HSE06 run on Ni2ZrSnO6 (R3), spins alternating (0001) planes (remark: doubtful: it includes the strain energy of another functional's geometry) finished: relative energy E_rel (FM-initialized state taken as zero) = -13.89 meV per Ni atom
PBEsol run on tetragonal KMnF3 (I4/mcm), +3% strain along the [001] axis, no transverse cell relaxation (remark: not the ground state) finished: largest atomic spin magnetic moment = 4.567 Bohr magnetons, E_MCA (positive: easy axis, negative: easy plane) = -0.002 meV atom⁻¹, magnetocrystalline anisotropy constant K (K > 0 for an easy axis) = -0.027 MJ/m³, orbital moment of the most magnetic element = 0.000 Bohr magnetons, E_strained − E_unstrained = 3.775 meV atom⁻¹, applied uniaxial stress (σ > 0 for tension) = 3.234 GPa [observed: KMnF3 (Pnma): ordered moment = 4.8 μB (for Mn, give or take 0.2, at 10 K, by neutron diffraction, on a powder)]
OFR2 run on MgIn2Se2Te2 (C2), -2.4% biaxial strain in the (001) plane finished: computed minimum direct energy gap = 1.218 eV
LDA+U run on YbPd3B (Pm-3m) finished: density of states N(E) averaged over approximately EF ± 0.2 eV = 3.326 states/eV per atom
MACE-MPA-0 (machine-learned potential) run on V3NbHf2N6 (P3m1) finished: volume per atom = 10.2 Å³ per atom
WC run on Cr4AgHgSe8 (F-43m), noncoplanar tetrahedral spin state finished: largest atomic spin magnetic moment = 3.008 Bohr magnetons, relative energy (ferromagnetic start = 0) = 93.84 meV per Cr atom
PET-OMAD-S (machine-learned potential) run on ordered Sn0.5Si2.5C (Pmm2) finished: softest optical mode frequency at q = 0 (negative if unstable) = 54.18 cm-1
r²SCAN run on Ba2ScBiN6 (P4/mmm) finished: volume per atom = 16.1 Å³ per atom